When an Al atom occupying a Sn lattice site (Al_Sn) in a sheet of SnAt₂ (on 1 of 12 sublattice sites) is calculated with DFT (PBEsol), the conduction band minimum below the vacuum level is 4.0 eV. When the (11-20) surface of Co3Al [P-6m2] (6.4 Å film) is calculated with DFT (r2SCAN) (remark: doubtful: it includes the strain energy of another functional's geometry), the γ_surf is 2.0 J/m². We ran r²SCAN+D3(BJ) on an atomically thin sheet of CdCl2-type cadmium bromide (thickness 1 layer) and found that its IP is 7.6 eV. When Ca₂Cu₃O₅ [Cmmm] is calculated with DFT (r2SCAN), the electronic DOS in a window of about ±0.4 eV centered on the Fermi energy is 0.247 states/eV per atom. We ran hybrid DFT (HSE06) on a (1 1 0)-oriented surface of ScPd₂Ga [Fm3̄m] (slab thickness = 11.1 Å) and found that its work function is 4.0 eV. We ran hybrid DFT (HSE06) on the (110) surface of AuIn6Bi2 [P2/m] (7.6 Å film) and found that its calculated E_gap is 0.0 eV. We ran DFT (r2SCAN) on Ga4Al2BP7 [R3m] and found that its a-axis length is 3.780 Å and its unit-cell edge length c is 65.00 Å. We ran PET-OMat-S (machine-learned potential) on Ti₂MoGe₂Si₄ [C222] and found that its atomic volume is 15 Å^3/atom. We ran DFT (PBEsol) on a Re atom occupying an In lattice site (Re_In) in CuAu-ordered copper indium sulfide [P4̄m2] (on 1 of 8 sublattice sites) and found that its calculated max. energy gap near EF is 0.291 eV and its calculated occupied-unoccupied gap is 0.000 eV. As measured, undoped CuInS2 (I-42d) has a band gap of 1.56 eV (powder, optical transmission). When a (0001)-oriented surface of MgGa₂ [P6₃/mmc] (slab thickness = 3.4 Å) is calculated with mBEEF (remark: doubtful: it includes the strain energy of another functional's geometry), the γ_surf is 1.5 J/m². When SrCrF₅ [C2/c] is calculated with r²SCAN-L, the largest atomic spin magnetic moment is 2.762 Bohr magnetons. We ran DD-PBE0 on a neutral I-on-Te antisite defect (I_Te) in K₂TeBr₄I₂ [C2/m] (simulation box of 36 atoms) and found that its calculated max. energy gap near EF is 1.695 eV, its calculated occupied-unoccupied gap is 1.695 eV, its net spin magnetic moment per cell is 1 Bohr magnetons and its largest atomic spin magnetic moment is 0.329 Bohr magnetons.